compound & space group & system & experiment & functional & bulk modulus B_0 [GPa] \\
\hline
rock-salt NbC & Fm-3m & at 2.5 GPa & NbC (NaCl type, Fm-3m) at ambient pressure: bulk modulus 311 GPa & PBEsol & 332 \\
AlB2-type yttrium diboride & P6/mmm, no. 191 & at 12 GPa & - & PBEsol & 215 \\
B2 ScRu & Pm-3m, no. 221 & - & - & PBEsol & 157 \\
cubic Laves phase LaMg2 & - & - & - & PET-MAD-S 1.6 (machine-learned potential) & 32 \\
tetragonal LiAg & P4/mmm, no. 123 & - & - & PBEsol & 50 \\
BeTe & F-43m & - & bulk modulus 66.8 GPa (zinc blende (B3), powder, 300 K) & LDA & 65 \\
LaSe & Fm-3m & on the lattice of LaS & unstrained LaSe (Fm-3m): bulk modulus 74 GPa (powder, synchrotron X-ray diffraction in a diamond anvil cell) & r²SCAN & 116 \\
trigonal Zr2N2S & P-3m1, no. 164 & - & - & PBEsol & 170 \\
KBiS2 & R-3m & - & - & PBEsol & 42 \\
tetragonal GaBP2 & P-4m2, no. 115 & (001) biaxial strain, ε = +1% & - & PBEsol & 111 \\
trigonal HfZrCAs & P3m1, no. 156 & - & - & PBEsol & 168 \\
B2 rubidium bromide & - & - & bulk modulus 16.3 GPa (extrapolated to zero pressure, where this structure is unstable, at 300 K, by x-ray diffraction under compression, on a polycrystal) & PET-OMAD-S (machine-learned potential) & 17 \\